Computed values

Task: estimate the r2SCAN+rVV10 result for SrNi<sub>4</sub>Bi<sub>12</sub> in Im-3, No. 204.
Answer: perceptual lightness L* 83, CIE a* 2, b* coordinate in CIELAB colour space 1 and chroma in the CIE L*a*b* colour space 3

Q: What does DFT-r2SCAN give for Pd<sub>3</sub>Sb in Pmmn, No. 59?
A: The free-carrier plasma frequency is 5.25 eV, the rms band velocity at the Fermi level is 5.73 ×10⁵ m/s, the ρλ is 11.6 ×10⁻¹⁶ Ω m², the lowest plasma frequency ω<sub>p</sub> is 4.00 eV, the maximum plasma energy ħω_p is 6.28 eV and the ρλ product along the best axis is 8.37 ×10⁻¹⁶ Ω m².

Q: What does DFT-r2SCAN give for Sc<sub>3</sub>Ni<sub>7</sub>B<sub>2</sub> in P6<sub>3</sub>/mmc, No. 194?
A: The mean net atomic charge of Sc from Bader analysis is 1.55 e, the mean net atomic charge of Ni from Bader analysis is -0.57 e and the mean net atomic charge of B from Bader analysis is -0.31 e.

Task: estimate the r2SCAN+rVV10 result for Tl<sub>2</sub>PuS<sub>3</sub> in P2<sub>1</sub>/m, No. 11.
Answer: highest spin moment in any atom-centred sphere 4.03 μB

Task: estimate the r2SCAN+U shifted to the HSE06 gap result for Ba2CeWO6 in P-1.
Answer: long-wavelength refractive index 2.12, optical permittivity ε<sub>opt</sub> 4.49, refractive index at 589 nm 2.20, Δn (long-wavelength limit) 0.039, birefringence at 589 nm 0.029 and optical absorption edge at 1 μm⁻¹ (direct transitions only) 2.54 eV

Q: What does DFT-r2SCAN give for Pd<sub>5</sub>Zn<sub>3</sub> in Cmmm, No. 65?
A: The ΔH<sub>f</sub> is -0.49 eV per atom.

Task: estimate the r2SCAN+rVV10 result for C<sub>28</sub>H<sub>28</sub>Cl<sub>2</sub>Sn<sub>2</sub> in P-1, No. 2.
Answer: electron effective mass 1.80 m_0

Task: estimate the r2SCAN+rVV10 result for NaInGa<sub>2</sub>I<sub>4</sub> in P2/m, No. 10.
Answer: electron occupation of the 5s subshell per indium atom 1.9, band center ε_5s − E<sub>VBM</sub> of occupied In states -3.58 eV, electron occupation of the 5p subshell per indium atom 1.1, electron occupation of the 4s subshell per gallium atom 2.0, band center ε_4s − E<sub>VBM</sub> of occupied Ga states -4.59 eV and electron occupation of the 4p subshell per gallium atom 1.1

Q: What does DFT-r2SCAN give for Na3Li3Sc2F12 in Ia-3d?
A: The ΔH<sub>f</sub> is -3.57 eV per atom.

Q: What does r2SCAN shifted to the HSE06 gap give for K3AmF8 in I4/mmm?
A: The long-wavelength refractive index is 1.58, the optical permittivity ε<sub>opt</sub> is 2.51, the refractive index at 589 nm is 1.63, the Δn (long-wavelength limit) is 0.016, the birefringence at 589 nm is 0.029 and the optical absorption edge at 1 μm⁻¹ (direct transitions only) is 3.17 eV.

Q: What does DFT-r2SCAN give for SrNi<sub>5</sub>Sn<sub>3</sub> in Cmcm, No. 63?
A: The reflectance at 450 nm is 44 %, the reflectance at 550 nm is 52 %, the reflectance at 633 nm is 56 % and the reflectance at 650 nm is 57 %.

Q: What does r2SCAN+rVV10 give for RbNa<sub>2</sub>GaI<sub>4</sub> in P2/m, No. 10?
A: The calculated smallest direct gap including spin–orbit coupling (SOC) is 3.21 eV.

Task: estimate the DFT-r2SCAN result for Sc<sub>3</sub>CoGa<sub>5</sub> in Amm2, No. 38.
Answer: mean Bader atomic volume of scandium 11.7 Å^3, mean Bader atomic volume of cobalt 15.5 Å^3 and mean Bader atomic volume of gallium 20.3 Å^3

Q: What does DFT-HSE06 give for Pd<sub>5</sub>HgSe in P4/mmm, No. 123?
A: The calculated E<sub>g</sub>^SOC is 0.00 eV.

Q: What does r2SCAN+rVV10 give for Li<sub>2</sub>CeYTe<sub>4</sub> in P2/m, No. 10?
A: The cell volume per atom is 29.6 Å^3/atom.

Q: What does r2SCAN shifted to the HSE06 gap give for Fr3CoH6 in Fm-3m?
A: The long-wavelength refractive index is 1.88, the optical permittivity ε<sub>opt</sub> is 3.52, the refractive index at 589 nm is 1.92, the Abbe number (ν<sub>d</sub>) is 29, the optical absorption edge at 1 μm⁻¹ (direct transitions only) is 4.33 eV and the calculated offset of the absorption onset above the band gap is 0.43 eV.

Q: What does r2SCAN shifted to the HSE06 gap give for PbRu(PO<sub>4</sub>)<sub>2</sub> in C2/m, No. 12?
A: The long-wavelength refractive index is 2.03, the optical permittivity ε<sub>opt</sub> is 4.12, the refractive index at 589 nm is 2.25, the Δn (long-wavelength limit) is 0.054, the birefringence at 589 nm is 0.245 and the optical absorption edge at 1 μm⁻¹ (direct transitions only) is 2.18 eV.

Task: estimate the DFT-r2SCAN result for Pd2PtZn4 in Cmmm.
Answer: hyperbolic window width 0.00 eV and mean ε2 over 800–2500 nm (interband only, no Drude term) 43

Task: estimate the DFT-r2SCAN result for Ba<sub>6</sub>Sr<sub>23</sub> in Fm-3m, No. 225.
Answer: ΔH<sub>f</sub> 0.06 eV per atom

Task: estimate the DFT-r2SCAN result for YAu<sub>2</sub>Al<sub>3</sub> in C2/m, No. 12.
Answer: single-crystal elastic constant C46 -2.4 GPa

Q: What does DFT-r2SCAN give for alpha-KHF<sub>2</sub>?
A: The bulk elastic modulus is 32 GPa.
Measurements on it find a bulk modulus of 25.1 GPa (powder).

Q: What does DFT-r2SCAN give for CuPdF6 in P-1?
A: The mass density is 4.95 g cm⁻³.

Q: What does r2SCAN shifted to the HSE06 gap give for ZnGa3ON3 in P1?
A: The calculated offset of the absorption onset above the band gap is 0.39 eV, the optical absorption edge at 10 μm⁻¹ (direct transitions only) is 4.11 eV, the direct optical absorption coefficient α at λ = 589 nm is 1.8 per μm and the theoretical maximum power conversion efficiency of a 0.5 μm thick solar cell from direct absorption is 22.8 %.

Q: What does DFT-r2SCAN give for Sc<sub>3</sub>PdAl<sub>3</sub>Si<sub>2</sub> in P-62m, No. 189?
A: The reflectance at 450 nm is 50 %, the reflectance at 550 nm is 52 %, the reflectance at 633 nm is 51 % and the reflectance at 650 nm is 50 %.

Q: What does r2SCAN+rVV10 give for Tl<sub>3</sub>TbEr<sub>2</sub>Se<sub>6</sub> in C2/m, No. 12?
A: The E(VB) − E(VB−1) is 1.00 eV.

Task: estimate the r2SCAN+rVV10 result for TaVCSe<sub>2</sub> in P3m1, No. 156.
Answer: minimum V–C interatomic distance 2.13 angstrom, minimum Ta–C interatomic distance 2.20 angstrom, minimum V–Se interatomic distance 2.51 angstrom and minimum Ta–Se interatomic distance 2.60 angstrom

Task: estimate the DFT-r2SCAN result for Ca2CuAl4Ge2 in I4/mmm.
Answer: absolute value of the nuclear quadrupole coupling constant of copper 7.34 MHz, highest NQR transition frequency for Cu 3.67 MHz, principal EFG component V<sub>zz</sub> at the Al site 2.31 ×10²¹ V/m², η<sub>Q</sub>(Al) 0.35, absolute value of the nuclear quadrupole coupling constant of aluminum 8.18 MHz and highest NQR transition frequency for Al 2.40 MHz

Q: What does r2SCAN + spin-orbit coupling give for KGa2VO6 in C2/c?
A: The VB spin splitting is 0.00 meV, the valence-band spin-splitting strength α<sub>v</sub> is 0.00 eV Å, the conduction-electron spin splitting is 0.00 meV and the linear spin-splitting coefficient of the conduction band is 0.00 eV Å.

Task: estimate the DFT-r2SCAN result for Li<sub>3</sub>Np<sub>3</sub>RuS<sub>8</sub> in R-3m, No. 166.
Answer: cell volume per atom 21.1 Å^3/atom

Task: estimate the DFT-r2SCAN result for WMnPd6 in P4/mmm.
Answer: J<sub>s</sub> 0.50 T and spin polarization P at the Fermi energy 41 %

Q: What does DFT-r2SCAN give for CrFe<sub>2</sub>Ni<sub>5</sub> in I4/mmm, No. 139 (remark: metallic, and in good metals electrons carry most of the heat)?
A: The bulk-to-shear modulus ratio is 1.95, the speed of longitudinal sound waves is 6.17 km/s, the speed of sound (transverse waves) is 3.40 km/s, the Debye velocity is 3.79 km/s, the T<sub>Debye</sub> is 505 K and the amorphous limit of the lattice thermal conductivity is 1.4 W/(m·K).

Q: What does DFT-HSE06 give for RbKCo2Br8 in P1?
A: The calculated direct gap E<sub>g</sub>^dir is 2.16 eV.